Simulation summary

infinite-layer LaNiO2 / r2SCAN (remark: doubtful) / minimum optical phonon frequency ω_min at the Γ point (imaginary modes negative) 73.78 cm⁻¹
Ba3In4O9 (R3) / r2SCAN (remark: without LO-TO splitting) / maximum zone-center phonon frequency (no LO-TO splitting) 674 cm⁻¹
TiAl3-type Pt3V, [110] axis strained uniaxially by +0.75% / r2SCAN / minimum optical phonon frequency ω_min at the Γ point (imaginary modes negative) 110.5 cm⁻¹
hexagonal delafossite CuO2Sc / HSEsol / computed minimum direct band gap 3.718 eV; vs experiment: CuO2Sc (3-layer polytype, R-3m): optical gap 3.88 eV (powder, UV-vis absorption spectra)